Crystal	Symmetry	System	Theory	Calculated smallest direct gap [eV]	experimental value
delafossite CuInO2	R-3m	-1% uniaxial strain along [0001]	HSE06 hybrid DFT	2.468	-
Ga4TeSeS2	-	sheet	PBE0@PBE	2.885	-
GeSi₅	P3m1	+2% biaxial strain parallel to (0001)	optB86b-vdW	0.395	-
lithium hexafluoroarsenate	R3̄	+1% biaxial strain parallel to (101̄0)	HSE06@PBE	7.398	-
cadmium silicon arsenide	I4̄2d	at the lattice parameters of ZnSiAs₂	HSE06@PBE	1.877	unstrained CdSiAs2 (I-42d): band gap 1.55 eV
Y₂Sc₂GaN₅	R3m	at the lattice parameters of Y₂Sc₂InN₅	DFT (PBEsol)	1.209	-
TiSi₃O₈	C2/m	-	HSE06 hybrid DFT	3.505	-
zirconium orthosilicate	P2/c	-	r2SCAN+D3(BJ)-ATM	4.393	-